Formula  Symmetry  System  Theory  Volume per atom [Å^3/atom]  experimental value
copper tin oxide (Cu2SnO2)  #15  -  HISS  14.1  -
Ba6InGaO10  I-42m  -1.5% biaxial strain in the (001) plane  DFT-HSE06  17.4  -
La-Mg-Cd compound La2MgCd  #123  -  DFT-HSE06  31.1  -
magnesium beryllium mercury sulfide (MgBeHg2S4)  #121  -  PET-OMat-S (machine-learned potential)  22.2  -
scandium aluminum oxide (ScAlO3)  #167  -  DFT-PBEsol  9.4  ScAlO3 (Pnma): volume 9.30 Å³/atom (283 K, diffraction)
Mg2Zn3CdS2Se4  #1  -  DFT-HSE06  23.9  -
NaIBr2  #166  -  DFT-PBEsol  37.1  -
barium gold gallium germanide (BaAu2GaGe)  #119  -  DFT-PBEsol  22.4  -